Crystal	Symmetry	Theory	Result	experiment
Fr2MnVS4	C2/c	r²SCAN+rVV10 shifted to the HSE06 gap	refractive index at 589 nm for light polarized at 7° to a 2.10; refractive index at 589 nm for light polarized nearly perpendicular to the ab plane 2.14; refractive index n_b at 589 nm 3.03	-
Th(HSO4)2(SO4)	P-1	r²SCAN shifted to the HSE06 gap	refractive index n at 16° from [010] (λ = 589 nm) 1.62; refractive index n for 589 nm light polarised at 44° to the c axis 1.63; refractive index at 589 nm for light polarized at 21° to a 1.65	-
CuLi2KF8	P-1, #2	r²SCAN shifted to the HSE06 gap	refractive index at 589 nm for light polarized at 37° to a 1.88; refractive index n for 589 nm light polarised at 36° to the c axis 2.01; refractive index n at 36° from [010] (λ = 589 nm) 2.12	-
(C6H8N4)I2	C2/m	r²SCAN+rVV10 shifted to the HSE06 gap	refractive index at 589 nm for light polarized at 24° to a 1.73; refractive index n for 589 nm light polarised at 42° to the c axis 2.03; refractive index n_b at 589 nm 2.04	-
UGeI6	C2/m, #12	r²SCAN+rVV10 shifted to the HSE06 gap	refractive index n_b at 589 nm 2.36; refractive index n for 589 nm light polarised at 49° to the c axis 2.55; refractive index at 589 nm for light polarized at 31° to a 2.68	-
AgTlSe	Pnma, #62	r²SCAN shifted to the HSE06 gap	refractive index n along [100] at λ = 589 nm 4.73; refractive index n_b at 589 nm 4.51; c-axis refractive index at 589 nm 4.25	-
h-BN-type magnesia	-	r²SCAN shifted to the HSE06 gap	ordinary index n_o at 589 nm (E ⊥ c) 1.66; c-axis refractive index at 589 nm 1.65	MgO (Fm-3m): refractive index 1.74 (at 589 nm); MgO (periclase, Fm-3m): refractive index 1.737 (single crystal, at 589 nm, synthetic)
SrCo2(PO4)2	P-1	r²SCAN+U shifted to the HSE06 gap	refractive index n at 55° from [010] (λ = 589 nm) 1.64; refractive index at 589 nm for light polarized at 38° to a 1.66; refractive index n at 39° from [010] (λ = 589 nm) 1.67	-
magnesium dihydride (MgH2)	Pbca, #61	r²SCAN shifted to the HSE06 gap	refractive index n along [100] at λ = 589 nm 2.08; refractive index n_b at 589 nm 2.06; c-axis refractive index at 589 nm 2.05	MgH2 (alpha, rutile type, P42/mnm): refractive index 1.95 (at 589.3 nm, in the basal plane, optical measurement), refractive index 1.96 (at 589.3 nm, along c, optical measurement)
triple perovskite barium nickel niobate	-	r²SCAN+U shifted to the HSE06 gap	ordinary index n_o at 589 nm (E ⊥ c) 2.22; c-axis refractive index at 589 nm 2.20	-
(HCl)2(SeCl4)	C2/c	r²SCAN+rVV10 shifted to the HSE06 gap	refractive index n_b at 589 nm 2.06; refractive index at 589 nm for light polarized at 12° to a 2.06; refractive index n for 589 nm light polarised at 25° to the c axis 2.28	-
AmMoP2O8	C2/m, #12	r²SCAN+U shifted to the HSE06 gap	refractive index n at 39° from [010] (λ = 589 nm) 1.79; refractive index n for 589 nm light polarised at 41° to the c axis 1.88; refractive index n for 589 nm light polarised at 49° to the c axis 2.21	-